PET-OMat-S (machine-learned potential) gives Al$_4$PtAg$_5$La$_2$ [Cmmm] an energy of formation of -0.42 eV/atom.

GGA-PBEsol predicts that Rb2Ag2SeTe [P-6m2] (-3% biaxial strain in the (10-10) plane, other dimensions held) has a lowest optical phonon at the zone centre (negative if imaginary) of 42.09 cm⁻¹.

HSE predicts that Al$_5$Rh$_4$Ru [P4/mmm] (remark: without LO-TO splitting) has a top optical phonon of 428 cm-1.

GGA-PBEsol gives ordered Sc$_{0.5}$In$_{0.25}$Al$_{0.25}$N [P4mm] a volume of 10.9 Å³/atom.

HSE predicts that kotulskite (PdTe) [P63/mmc] (-2.4% biaxial strain in the (10-10) plane) has a calculated band gap of 0.00 eV. In the lab, unstrained PdTe (P63/mmc) shows a band gap of 0 eV (a metal, no gap).

r2SCAN+rVV10 predicts that Ni$_5$SbTe$_2$ [I4/mmm] (at 8 GPa) has a lattice constant a of 3.660 Å, a lattice constant c of 18.19 Å, a density of 9.137 g/cm³, a mean distance to the nearest neighbour of 2.482 Å, a shortest distance from Sb to its first shell of neighbours of 2.548 Å and a longest distance from Sb to its first shell of neighbours of 2.588 Å.

GGA-PBEsol gives Sn3Si11 [R3m] a bulk modulus of 76 GPa.

GGA-PBEsol gives AlW [P$\bar{1}$] (remark: doubtful: it relaxed to a cell whose proportions differ from the given one's by over 8%) a density of states within about 0.4 eV of the Fermi level of 0.496 states/eV per atom, a Drude plasma energy (mean over directions) of 6.730 eV and a resistivity times mean free path, ρλ (mean over directions) of 8.510 10⁻¹⁶ Ω m².